First-principles data

WMo3STe7 (space group Pm), +4.5% shear strain between [010] and [001]
functional: r²SCAN+D3(BJ)
density of states within about 0.4 eV of the Fermi energy: 0.285 states/eV per atom
E(ε) − E(0): 3.547 meV per atom
tangential stress: 0.985 GPa

HfSi$_7$C$_4$Ge$_4$ (space group P3m1)
functional: rev-vdW-DF2
density: 4.891 g/cm³
average nearest-neighbour interatomic distance: 2.139 angstrom
lattice parameter a: 3.048 angstrom
lattice parameter c: 30.11 angstrom
⟨d⟩ from the Hf site to its 10 NNs: 2.952 angstrom

Bi2Se2Te, sheet
functional: DFT-HSE06
IP: 6.3 eV

α-Sn (space group Fd-3m), at 3 GPa
functional: DFT (LDA)
remark: without LO-TO splitting
highest Γ-point phonon frequency: 203 cm⁻¹
lab value: Sn (alpha-Sn, diamond structure, Fd-3m): highest zone-centre phonon = 197 cm⁻¹ (film, Raman spectroscopy)

SbGaAs$_2$ (space group R3m)
functional: SevenNet-0+D3(BJ) (machine-learned potential)
formation enthalpy: 0.0 eV atom⁻¹

Rb2PdF6 (space group Fm-3m)
functional: DFT-PBEsol
atomic volume: 17 Å³ per atom
lab value: volume = 17.48 Å³/atom (diffraction)

YV$_5$Al$_7$ (space group Imm2)
functional: DFT-PBE
atomic volume: 16 Å³ per atom

4H-SiC (space group P6$_3$mc), +0.5% [0001] uniaxial strain
functional: Vashishta (force field)
atomic volume: 10 Å³ per atom
lab value: unstrained SiC (24-layer polytype, R3m): volume = 10.37 Å³/atom (diffraction)

wurtzite ZnS (space group P63mc), -1% biaxial strain in the (0001) plane
functional: PET-OMat-S (machine-learned potential)
E(ε) − E(0): 1.920 meV per atom
average in-plane stress (tensile positive): -1.508 GPa

B2 MgAg (space group Pm-3m), on the lattice of MgMn
functional: LAK
density of states within about 0.4 eV of the Fermi energy: 0.272 states/eV per atom

HfMoO5 (space group Pm), +3% uniaxial strain along [100]
functional: DFT (LDA)
remark: doubtful
average electron effective mass: 0.72 m₀

FePd (space group Pm-3m)
functional: PET-OMat-S (machine-learned potential)
remark: not the ground state; without LO-TO splitting
highest Γ-point phonon frequency: 179 cm⁻¹

Hf$_2$MoWSi$_8$ (space group C222)
functional: DFT-PBE
density of states within about 0.4 eV of the Fermi energy: 0.298 states/eV per atom

BaPbZr$_2$O$_6$ (space group Pmm2)
functional: PBE+U
remark: doubtful
average electron effective mass: 0.65 m₀

WMoS$_2$Se$_2$, 2D sheet, uniaxially strained by +0.8% along a shortest lattice vector
functional: PET-MAD-S 1.6+D3(BJ) (machine-learned potential)
minimum optical phonon frequency ω$_{min}$ at the Γ point (imaginary modes negative): 119.9 cm⁻¹

CdBr$_2$ (space group P$\bar{3}$m1)
functional: HSE06@PBE
theoretical bandgap energy: 3.8 eV
lab value: CdBr2 (R-3m): optical gap = 4.96 eV (lowest exciton absorption band)

RbPbInP$_2$ (space group P$\bar{4}$m2)
functional: DFT-PBE
formation enthalpy: -0.1 eV atom⁻¹

NbAl$_2$ (space group I4/mmm), under 9 GPa
functional: DFT-PBEsol
lattice parameter a: 3.029 angstrom
lattice parameter c: 9.927 angstrom
density: 5.356 g/cm³
average nearest-neighbour interatomic distance: 2.674 angstrom

CsNaGe$_2$Br$_6$ (space group Pm)
functional: PET-OMAD-S (machine-learned potential)
formation enthalpy: -1.1 eV atom⁻¹

FePt3 (space group P4/mmm), +0.75% biaxial strain in the (001) plane
functional: CHGNet 0.3.0 (machine-learned potential)
E(ε) − E(0): 0.699 meV per atom
average in-plane stress (tensile positive): 0.996 GPa

GeSi$_3$O$_8$ (space group C2/m), +2% equibiaxial strain in (010)
functional: DFT-r2SCAN
hole effective mass (harmonic mean over directions): 1.342 m₀
average in-plane stress (tensile positive): 9.078 GPa

Cd$_3$PSb (space group Cmme), lattice parameters set to Cd$_3$PAs values
functional: DFT (LDA)
theoretical bandgap energy: 0.0 eV

Au$_7$Ag (space group Pmmm), +0.75% [001] uniaxial strain
functional: DFT-r2SCAN
theoretical bandgap energy: 0.0 eV

MnRuCo2Pt2Ni2 (space group P4/mmm)
functional: DFT-r2SCAN
net spin moment: 1.3 μB/atom

orthorhombic KNbO$_3$, -2% [100] uniaxial strain
functional: HSE06@PBE
theoretical min. direct gap: 5.184 eV

Cu3In2ScO6 (space group C2/m)
functional: DFT-PBE
remark: doubtful: it includes the strain energy of another functional's geometry
formation enthalpy: -1.5 eV atom⁻¹

Sr2HfPbO6 (space group Pmm2)
functional: DFT-PBEsol
formation enthalpy: -2.6 eV atom⁻¹

LuMnCo (space group Imma)
functional: SevenNet-0 (machine-learned potential)
remark: not the ground state
formation enthalpy: -0.2 eV atom⁻¹

Ga3AlP3As (space group Amm2)
functional: DFT-PBEsol
remark: doubtful: it includes the strain energy of another functional's geometry
formation enthalpy: -0.4 eV atom⁻¹

SiGe$_3$ (space group P3m1)
functional: SevenNet-l3i5 (machine-learned potential)
atomic volume: 23 Å³ per atom

SnReS$_4$ (space group P$\bar{6}$m2)
functional: rVV10
atomic volume: 21 Å³ per atom

AuIn (space group Cm)
functional: DFT-r2SCAN
atomic volume: 22 Å³ per atom